formula & space group & system & theory & remark & result & experiment \\
\hline
trigonal Al2N3Y & #164 & - & DFT-PBE & - & a-axis length 3.106 Å; c-axis lattice parameter 7.553 Å & - \\
monoclinic HfO4Zr & #12 & antimony substitutional on zirconium, 25% Sb & DFT-PBE & - & a-axis length 11.49 Å; cell length b 4.036 Å; c-axis lattice parameter 8.073 Å; avg. dopant–NN distance (6 neighbors) 2.145 Å; relative change in mean atomic volume 1.017 % & - \\
rhombohedral AgAl4Co2Ru & #166 & nickel substitutional on cobalt, 1 in 8 & DFT-PBEsol & - & a-axis length 4.171 Å; c-axis lattice parameter 20.58 Å; avg. dopant–NN distance (14 neighbors) 2.738 Å; relative change in mean atomic volume 0.182 % & - \\
monoclinic Al2GaInN4 & #6 & germanium substitutional on gallium, 1 in 4 & DFT-PBE & - & a-axis length 5.295 Å; cell length b 3.249 Å; c-axis lattice parameter 5.697 Å; avg. dopant–NN distance (4 neighbors) 1.933 Å; relative change in mean atomic volume 0.827 % & - \\
rhombohedral BiSbSnTe4 & #160 & - & rev-vdW-DF2 & - & a-axis length 4.404 Å; c-axis lattice parameter 41.73 Å; density 6.821 g/cm³; mean nearest-neighbour distance 3.103 Å; avg. interlayer spacing 13.91 Å & - \\
α-AlF3 & - & nickel substitutional on aluminum, 1 in 8 & DFT-PBEsol & - & a-axis length 4.895 Å; c-axis lattice parameter 12.56 Å; avg. dopant–NN distance (6 neighbors) 1.865 Å; relative change in mean atomic volume -1.677 % & - \\
monoclinic AsNb4P3 & #5 & hafnium substitutional on niobium (site 2 of 3), 6.25% Hf & DFT-PBE & - & a-axis length 4.784 Å; cell length b 11.55 Å; c-axis lattice parameter 4.784 Å; avg. dopant–NN distance (6 neighbors) 2.615 Å; relative change in mean atomic volume 0.844 % & - \\
YH3O3 & P63 & La substituting for Y, 1 in 4 & DFT-PBEsol & - & a-axis length 6.252 Å; c-axis lattice parameter 3.578 Å; avg. dopant–NN distance (12 neighbors) 2.568 Å; relative change in mean atomic volume 4.184 % & - \\
trigonal AlAs2Ga & #156 & tin substitutional on aluminum, under -0.8% of biaxial strain in the (0001) plane, 1 in 9 & DFT-PBEsol & - & a-axis length 3.979 Å; c-axis lattice parameter 6.690 Å; avg. dopant–NN distance (4 neighbors) 2.606 Å; relative change in mean atomic volume 0.957 % & - \\
In2GaAl2As5 & R3m & - & DFT-PBEsol & - & a-axis length 4.128 Å; c-axis lattice parameter 50.71 Å; density 4.846 g/cm³; mean nearest-neighbour distance 2.500 Å; closest atom–atom distance 2.447 Å & - \\
HgTiN2 & P3m1 & C substituting for N (4-fold site), 1 in 18 & DFT-PBE & - & a-axis length 3.427 Å; c-axis lattice parameter 5.793 Å; avg. dopant–NN distance (4 neighbors) 2.101 Å; relative change in mean atomic volume 0.222 % & - \\
monoclinic Al2GaInO6 & #8 & - & DFT-PBEsol & - & a-axis length 12.34 Å; cell length b 3.074 Å; c-axis lattice parameter 5.858 Å & - \\
monoclinic LiNaS4Y2 & #12 & hafnium substitutional on yttrium, 25% Hf & DFT-PBEsol & - & a-axis length 12.90 Å; cell length b 3.816 Å; c-axis lattice parameter 6.613 Å; avg. dopant–NN distance (6 neighbors) 2.582 Å; relative change in mean atomic volume -3.831 % & - \\
GaAl2N3 & Cmc21 & - & DFT-PBEsol & - & a-axis length 3.137 Å; cell length b 16.28 Å; c-axis lattice parameter 5.061 Å & - \\
Ni2In3 & P-3m1 & - & DFT-PBEsol & - & a-axis length 4.349 Å; c-axis lattice parameter 5.264 Å; density 8.896 g/cm³; mean nearest-neighbour distance 2.609 Å; closest atom–atom distance 2.607 Å & a = 4.39, c = 5.3 Å (δ', D5_13) \\
monoclinic GeN4Si2 & #6 & - & DFT-r2SCAN & - & a-axis length 7.741 Å; cell length b 2.963 Å; c-axis lattice parameter 7.754 Å & - \\
C49 TiSi2 & Cmcm & - & DFT-PBEsol & - & a-axis length 3.517 Å; cell length b 13.35 Å; c-axis lattice parameter 3.555 Å; density 4.142 g/cm³; mean nearest-neighbour distance 2.485 Å; closest atom–atom distance 2.392 Å & density 3.85 g/cm³ (C49, X-ray); TiSi2 (Cmcm): a = 3.55, b = 13.49, c = 3.55 Å (film, X-ray diffraction, on the paper's own axes) \\
trigonal CdMgO6Zn4 & #156 & nitrogen substitutional on oxygen (site 6 of 6), 16.7% N & DFT-PBEsol & - & a-axis length 3.248 Å; c-axis lattice parameter 16.41 Å; avg. dopant–NN distance (4 neighbors) 2.000 Å; relative change in mean atomic volume -0.091 % & - \\
Al2GaInSe3Te & - & tin substitutional on aluminum (next to 1 Ga and 3 Se) in a sheet, 1 in 8 & DFT (LDA) & - & a-axis length 3.874 Å; cell length b 6.664 Å; thickness d from the bottommost to the topmost atom 5.164 Å; avg. dopant–NN distance (4 neighbors) 2.677 Å; change in the in-plane area per atom 1.258 % & - \\
rhombohedral CHfN4Ti4 & #160 & - & DFT-PBE & - & a-axis length 3.072 Å; c-axis lattice parameter 37.35 Å & - \\
rhombohedral Al2CdO3S & #166 & silver substitutional on cadmium, 1 in 4 & DFT-r2SCAN & - & a-axis length 6.280 Å; c-axis lattice parameter 15.11 Å; avg. dopant–NN distance (4 neighbors) 2.225 Å; relative change in mean atomic volume -0.518 % & - \\
rhombohedral AsLi2PZn2 & #160 & sulfur substitutional on phosphorus, under +1.2% of biaxial strain in the (0001) plane ({111} on the underlying cubic axes), 1 in 4 & DFT-PBE & - & a-axis length 4.196 Å; c-axis lattice parameter 20.27 Å; avg. dopant–NN distance (8 neighbors) 2.589 Å; relative change in mean atomic volume 0.355 % & - \\
triclinic Li4O4Si & #2 & - & DFT-PBE & - & a-axis length 5.052 Å; cell length b 5.057 Å; c-axis lattice parameter 7.568 Å & - \\
Nb3Ga2 & P4/mbm & Sc substituting for Nb (4-fold site), 1 in 18 & DFT-r2SCAN & - & a-axis length 6.926 Å; c-axis lattice parameter 3.510 Å; avg. dopant–NN distance (4 neighbors) 2.729 Å; relative change in mean atomic volume 0.817 % & - \\
hexagonal S2SnTa & #194 & - & DFT-PBE & - & a-axis length 3.340 Å; c-axis lattice parameter 17.69 Å & a = 3.306, c = 17.442 Å (powder X-ray diffraction) \\
cubic BiMg3 & #221 & cadmium substitutional on bismuth, 12.5% Cd & DFT-PBEsol & - & a-axis length 4.541 Å; avg. dopant–NN distance (12 neighbors) 3.110 Å; relative change in mean atomic volume -1.442 % & - \\
tetragonal Mn2Sb & #129 & tin substitutional on antimony, 1 in 8 & DFT-r2SCAN & not the ground state & a-axis length 4.034 Å; avg. dopant–NN distance (9 neighbors) 2.822 Å & - \\
rhombohedral AlInO3 & #155 & nitrogen substitutional on oxygen (4-fold site), 4.17% N & DFT-PBE & - & a-axis length 5.255 Å; c-axis lattice parameter 13.77 Å; avg. dopant–NN distance (4 neighbors) 2.072 Å; relative change in mean atomic volume 0.497 % & - \\
beta-AlCo & - & - & DFT-PBE & - & a-axis length 2.857 Å; density 6.118 g/cm³; mean nearest-neighbour distance 2.474 Å; closest atom–atom distance 2.474 Å & a = 2.85 Å (CsCl type), density 6.14 g/cm³ (B2, from lattice parameters) \\
tetragonal Cu2Pt & #139 & - & DFT-r2SCAN & - & a-axis length 2.784 Å; c-axis lattice parameter 9.907 Å; density 13.93 g/cm³; mean nearest-neighbour distance 2.523 Å; closest atom–atom distance 2.476 Å & - \\
trigonal Ga4SSe3 & #156 & tin substitutional on gallium (site 3 of 4), 1 in 16 & PBE+D3(BJ) & - & a-axis length 3.758 Å; c-axis lattice parameter 15.78 Å; avg. dopant–NN distance (4 neighbors) 2.639 Å; relative change in mean atomic volume 0.645 % & - \\
orthorhombic GeNiPtSi & #31 & - & DFT-PBE & - & a-axis length 3.564 Å; cell length b 5.524 Å; c-axis lattice parameter 5.960 Å; density 10.03 g/cm³; mean nearest-neighbour distance 2.393 Å; closest atom–atom distance 2.350 Å & - \\